Simulation summary

| formula | symmetry | system | functional | mean atomic volume [A^3/atom] | lab value |
|---|---|---|---|---|---|
| Hf2PbBaO6 | P4/mmm, no. 123 | - | DFT (r2SCAN) | 14.3 | - |
| Sn4Na9 | Cmcm, no. 63 | +1% biaxial strain parallel to (001) | PET-MAD-S 1.6 (machine-learned potential) | 28.3 | unstrained Sn4Na9 (Cmcm): volume 28.99 Å³/atom (diffraction) |
| Al4CoNd | Pmma, no. 51 | - | MACE-MPA-0 (machine-learned potential) | 17.7 | - |
| Sc3InO6 | Cm, no. 8 | - | DFT (PBEsol) | 12.3 | - |